First-principles data

Compound	Symmetry	Case	Theory	Remark	Result	measured
ilmenite-type AgBiO$_{3}$	-	ε$_{biax}$ = -1.6% in the (0001) plane	PBEsol	-	mean atomic volume 14.3 Å3/atom	unstrained AgBiO3 (R-3): volume = 14.81 Å³/atom (diffraction)
Mn$_{3}$AlB$_{6}$O$_{15}$	#146	-	r²SCAN	-	maximum spin magnetic moment on a single atom 3.810 μB	-
BaPbOS	#160	+2% [0001] uniaxial strain, lateral dimensions fixed	RPBE	-	m$_{e}$* 0.31 mₑ	-
Cd$_{2}$Hg$_{3}$SeTe$_{4}$	#44	-	Stillinger-Weber (force field)	-	mean atomic volume 32.6 Å3/atom	-
Cd$_{4}$SSe$_{2}$Te	#156	P3m1 chemical order, 10% hetero-pairs	PET-MAD-S 1.6 (machine-learned potential)	-	E$_{rel}$ (reference: P3m1 ordering, 40% unlike pairs) -1.114 meV per atom	-
GaAlO$_{3}$	#221	-	revTPSS	-	density of states within about 0.2 eV of the Fermi energy 0.399 states/eV per atom	-
NaGaSe2	I4/mcm	-	PET-OMat-S (machine-learned potential)	-	mean atomic volume 24.0 Å3/atom	-
B$_{4}$Ge	#166	-	rVV10	-	mean atomic volume 9.9 Å3/atom	-
Cu$_{4}$OS	#215	ε_[111] = -1%, uniaxial	PBEsol	-	lattice parameter a 4.541 Å; density 5.361 g/cc; mean NN distance 1.880 Å; shortest S–X distance (X in the first shell) 2.095 Å; largest S–ligand distance in the first coordination shell 2.096 Å; mean transverse strain ε$_{trans}$ 0.503 %	-
Mo$_{4}$S$_{5}$SeTe$_{2}$	#8	under biaxial strain of +1.5% in the (100) plane, other dimensions fixed	rev-vdW-DF2	-	mean NN distance 2.482 Å; shortest Mo–X distance (X in the first shell) 2.397 Å; largest Mo–ligand distance in the first coordination shell 2.731 Å	-
L11 NiCu	-	under 3 GPa	PBEsol	without LO-TO splitting	highest phonon wavenumber at q = 0 (without LO–TO splitting) 308 1/cm	-
HfFe	#187	-	LDA	-	magnetic moment 0.00 Bohr magnetons per atom	-